CrIr3 [Pm-3m], +1.5% uniaxial deformation along [111] by r²SCAN -> magnetic moment 0.33 Bohr magnetons per atom
La8Bi2Te4SeS [C2/m] by GGA-PBEsol -> compression modulus 63 GPa
Ba6SiGeO2 [I-42m], +1.5% uniaxial deformation along [110] by mBEEF -> ΔE vs. the undeformed cell 0.892 meV atom⁻¹, uniaxial stress (tension positive) 0.756 GPa
Zr3O [R-3c], +2.25% uniaxial deformation along [11-20] by LDA -> V/N 17.2 Å³/atom; vs lab value: unstrained Zr3O (R-3c): volume = 17.83 Å³/atom (diffraction)
MnSn2O2Cl2 [C2/m], up-up-down spin configuration by MS1 -> magnetic moment 0.24 Bohr magnetons per atom
C16H6S6 [C2/c] by r²SCAN+D3(BJ) (remark: without LO-TO splitting) -> highest phonon wavenumber at q = 0 (without LO–TO splitting) 3243 cm^-1
Ru2NiCuAl2 [P4mm], -0.5% uniaxial deformation along [100] by r²SCAN -> near-Fermi-level density of states (DOS, window half-width ≈ 0.4 eV) 0.817 states/eV per atom, ΔE vs. the undeformed cell 0.143 meV atom⁻¹, uniaxial stress (tension positive) -0.755 GPa
BaSrCuAsO [Cm] by HSE06 -> ΔEf -1.51 eV/atom
hexagonal strontium nickelate, +3% uniaxial deformation along [1-100] by GGA-PBEsol (remark: doubtful) -> effective mass of electrons 1.31 mₑ
ScNi2TaO6 [R3] by AM05 (remark: doubtful) -> mh* (harmonic average over directions) 3.156 mₑ
SnPbMg2Se2Te2 [P3m1], (0001) biaxial strain, ε∥ = -3%, ε⊥ = 0 by WC -> effective mass of electrons 0.37 mₑ
Au3Ag4 [Immm], +0.75% uniaxial strain along [100] by GGA-PBEsol -> V/N 16.8 Å³/atom
C8H6N2O2S4 [P-1], under 1.5 GPa pressure by rVV10 -> V/N 11.3 Å³/atom; vs lab value: C8H6N2O2S4 (P-1) at ambient pressure: volume = 12.81 Å³/atom (298 K, diffraction)
Mo3S3Se2Te [Cm] by rev-vdW-DF2 (remark: doubtful) -> effective mass of electrons 0.62 mₑ
La4SbS7 [P-4m2] by SevenNet-0 (machine-learned potential) -> V/N 23.9 Å³/atom
AlCl2Br [C2/m] by rev-vdW-DF2 -> calculated smallest direct gap 4.398 eV
Nb2TiSe6 [C2/m] by rVV10 -> ΔEf -0.86 eV/atom
neptunium triiodide (NpI3) [P63/m] by PET-OMat-S+D3(BJ) (machine-learned potential) (remark: not the ground state; without LO-TO splitting) -> highest phonon wavenumber at q = 0 (without LO–TO splitting) 120 cm^-1
Sr2Co3O5 [Immm] by BEEF-vdW (remark: doubtful: it includes the strain energy of another functional's geometry) -> ΔEf -1.55 eV/atom
AuCl3 [P21/c] by r²SCAN+D3(BJ) -> a-axis length 6.470 Å, cell length b 10.95 Å, c-axis lattice parameter 6.357 Å, density ρ 4.858 g/cc, average nearest-neighbour interatomic distance 2.283 Å, lattice angle β of the conventional cell 112.9 degrees; vs lab value: a = 6.57, b = 11.04, c = 6.44 Å (X-ray cell quoted from Acta Cryst. 11, on the paper's own axes), density = 4.67 g/cm³
CuSn2 [Fm-3m] by HSE06 -> shear modulus (VRH average) 11.89 GPa, Hill Young's modulus EH 33.68 GPa, C11 104.5 GPa, C12 47.60 GPa, C44 6.02 GPa, Voigt-Reuss-Hill Poisson ratio ν_VRH 0.416
Zr4Cu3 [I4/mmm] by PET-OMAD-S (machine-learned potential) -> ΔEf -0.14 eV/atom
TaSn3S8 [P-3m1], (0001)-plane biaxial strain: -1% by r²SCAN+D3(BJ) -> near-Fermi-level density of states (DOS, window half-width ≈ 0.4 eV) 0.162 states/eV per atom, ΔE vs. the undeformed cell 2.527 meV atom⁻¹, mean in-plane normal stress in the tension-positive convention -1.840 GPa
CrAg4 [P-1] by r²SCAN -> magnetic moment 0.00 Bohr magnetons per atom
Ru2CuAl4 [R-3m] by GGA-PBEsol -> near-Fermi-level density of states (DOS, window half-width ≈ 0.2 eV) 0.279 states/eV per atom
LuZn2SbO6 [R3] by MACE-MPA-0 (machine-learned potential) (remark: without LO-TO splitting) -> highest phonon wavenumber at q = 0 (without LO–TO splitting) 684 cm^-1
ordered Zr2Te2.5S0.5 [C2/m], (010) biaxial strain, ε∥ = +3%, ε⊥ = 0 by r²SCAN (remark: doubtful) -> near-Fermi-level density of states (DOS, window half-width ≈ 0.2 eV) 0.342 states/eV per atom
selenium(IV) oxide (SeO2) [P1] by DD-r²SCANH -> calculated smallest direct gap 5.837 eV
WSTe [Aem2] by r²SCAN+rVV10 -> V/N 21.9 Å³/atom
InSeF [C2/m] by rev-vdW-DF2 -> ΔEf -1.39 eV/atom
ScPt2Ga7 [I4/mmm], (110)-plane biaxial strain: -1.2% by GGA-PBEsol -> near-Fermi-level density of states (DOS, window half-width ≈ 0.2 eV) 0.276 states/eV per atom, mean in-plane normal stress in the tension-positive convention -1.734 GPa
NbMoO5 [Amm2], under 2 GPa pressure by GGA-PBEsol -> near-Fermi-level density of states (DOS, window half-width ≈ 0.2 eV) 0.288 states/eV per atom, spin polarisation near the Fermi level 19.66 %, largest on-site spin moment 0.439 μB